DFT results

As measured, ZnSnO3 (R-3) has a band gap of 3.7 eV (powder, optical absorption). We ran QSGW on ilmenite-type ZnSnO3 (R-3) and found that its calculated minimum direct band gap is 4.727 eV.
When cubic MgCd3S4 (magnesium cadmium sulfide) (P-43m) (under biaxial strain of -2.4% in the (001) plane, other dimensions fixed) is calculated with DFT-PBEsol, the calculated band gap E_g is 1.66 eV.
When rhombohedral CaSiF6 (R-3) is calculated with HSE06+BSE, the binding energy of the lowest Q = 0 exciton is 2.167 eV, the E_opt (first bright exciton) is 8.598 eV and the n(589 nm) with excitonic effects is 1.441.
When monoclinic SnSi3 (tin silicide) (Cm) is calculated with PET-MAD-S 1.6 (machine-learned potential) (remark: without LO-TO splitting), the ω_max(Γ) is 485 cm^-1.